rhombohedral Al2PSb (R3m), shear strain of +1.2% between the [1-100] and [11-20] directions / PBE (remark: doubtful: the gap is so narrow that the bands may be inverted) / hole conductivity effective mass (directional harmonic mean): 0.227 m_0
tetragonal AuBr (P42/ncm), biaxial ε∥ = -2.4%, (001) plane / PBE+D3 / electron effective mass: 0.51 m_0
InGaSe2 (R3m) / PBE+D4 (remark: without LO-TO splitting) / highest optical phonon frequency at Γ: 268 1/cm
tetragonal TiFePd3Ni3 (P-4m2) / PBEsol / crystal density: 9.823 g/cc / mean nearest-neighbour distance: 2.564 angstrom / lattice constant a: 3.704 angstrom / unit-cell edge length c: 7.381 angstrom / mean distance d_avg of the 12 nearest atoms from the Ti site: 2.661 angstrom
orthorhombic WTiO4 (Cmmm), biaxial ε∥ = -2%, (010) plane / r2SCAN (remark: doubtful: it includes the strain energy of another functional's geometry) / E(ε) − E(0): 5.705 meV per atom
AlB3N4 (P-6m2), at 8 GPa / r2SCAN / D(E) averaged from about 0.4 eV below to about 0.4 eV above EF: 0.160 states/eV per atom
spinel CdIn2Se4 / MACE-MPA-0 (machine-learned potential) / enthalpy of formation: -0.55 eV atom⁻¹
orthorhombic Ni2GeSi (Pmc21) / SevenNet-l3i5 (machine-learned potential) / enthalpy of formation: -0.40 eV atom⁻¹
CdCu2 (I4/mmm) / PBE / cell volume per atom: 14.8 Å3/atom
orthorhombic Ga2SiO5 (Pnma) / SevenNet-0 (machine-learned potential) / enthalpy of formation: -2.22 eV atom⁻¹
Sc2InBiO6 (Cm) / LDA / cell volume per atom: 12.2 Å3/atom
Ti4NbN5 (C2/m), +2.25% biaxial strain in the (100) plane / PET-OMAD-S (machine-learned potential) / cell volume per atom: 9.8 Å3/atom
orthorhombic Be3CdO4 (Amm2) / SevenNet-0 (machine-learned potential) / enthalpy of formation: -2.13 eV atom⁻¹
monoclinic ZrHfO4 (P21/c), -0.75% axial strain in the [001] direction / MACE-MPA-0+D3(BJ) (machine-learned potential) / E(ε) − E(0): 0.382 meV per atom / applied uniaxial stress (σ > 0 for tension): -1.245 GPa
orthorhombic Fe3Pt2Ni7 (Pmmm) / PBE / magnetic moment: 1.18 μB per atom
hexagonal AlB2N3 (P63mc), biaxial ε∥ = +0.5%, (0001) plane / PBE / calculated band-gap energy: 3.90 eV
L10 NiFe (P4/mmm), started as Cmmm / MACE-MPA-0 (machine-learned potential) / energy per atom referenced to the P4mm structure: -17.34 meV per atom
trigonal Cd2ZnS2Se (P3m1), biaxial ε∥ = +2.25%, (0001) plane / HSE06@PBE / calculated minimum direct band gap: 1.653 eV
tetragonal CuI (P4/nmm), +2% axial strain in the [110] direction / r²SCAN+rVV10 (remark: without LO-TO splitting) / highest optical phonon frequency at Γ: 149 1/cm; vs experiment: unstrained CuI (zinc blende (gamma), F-43m): highest zone-centre phonon = 133.3 cm⁻¹ (single crystal, 10 K, first-order Raman scattering)
cubic LaFeO3 (Pm-3m) / revTPSS (remark: doubtful: it includes the strain energy of another functional's geometry) / enthalpy of formation: -2.41 eV atom⁻¹; vs experiment: LaFeO3 (Pnma): formation enthalpy = -1374 kJ/mol (298 K)
rhombohedral LiBS2 (R3m), pressure: 4 GPa / PBE / cell volume per atom: 14.5 Å3/atom
KTiSSe (Pmm2) / LDA / magnetic moment: 0.23 μB per atom
orthorhombic WAg (Cmmm) / WC+SOC / D(E) averaged from about 0.2 eV below to about 0.2 eV above EF: 0.697 states/eV per atom / mean carrier speed at the Fermi energy: 5.102 10⁵ m/s
MgI2, nanosheet, uniaxially strained in-plane by +0.8%, normal to a shortest lattice vector / MACE-MPA-0 (machine-learned potential) / lowest ω_opt(Γ) (< 0 if imaginary): 58.30 1/cm